Compound; Space group; System; Theory; Remark; top zone-centre optical mode [cm⁻¹]; experiment
YAlO3; R-3c, No. 167; +1.5% strain along [0001], no Poisson relaxation; DFT (PBEsol); without LO-TO splitting; 748; -
Ta5TiC3N3; Imm2, No. 44; -; PET-OMat-S (machine-learned potential); without LO-TO splitting; 758; -
Cs3BrI2; P4/mmm; -; DFT (PBEsol); without LO-TO splitting; 88; -
rock-salt InN; -; pressurized to 6 GPa; DFT (PBE); without LO-TO splitting; 279; InN (F-43m): highest zone-centre phonon = 457 cm⁻¹ (film, Raman scattering)
GaS; -; sheet; PET-MAD-S 1.6 (machine-learned potential); without LO-TO splitting; 365; -
ZrTiO4; P2/c, No. 13; -; DFT (r2SCAN); without LO-TO splitting; 814; ZrTiO4 (alloy, Pbcn): highest zone-centre phonon = 799 cm⁻¹ (Raman spectroscopy)
Zn4SeTe3; Pmm2, No. 25; -; DFT-LDA; without LO-TO splitting; 218; -
CsH2AsO4; P21/m, No. 11; -; MACE-MPA-0 (machine-learned potential); without LO-TO splitting; 2865; -
Ga7BN8; Pm, No. 6; -; GFN1-xTB (tight binding); without LO-TO splitting; 703; -
α-LiAlO2; -; (0001)-plane biaxial strain: -1.2%; DFT (PBEsol); without LO-TO splitting; 729; -
WS2; P63/mmc; on the lattice of WSe2; DFT-LDA; without LO-TO splitting; 414; WS2 (P63/mmc): highest zone-centre phonon = 438 cm⁻¹ (at 300 K, by infrared reflectance, on a pressed pellet)
LiBiO3; R-3, No. 148; -; DFT (PBEsol); without LO-TO splitting; 540; -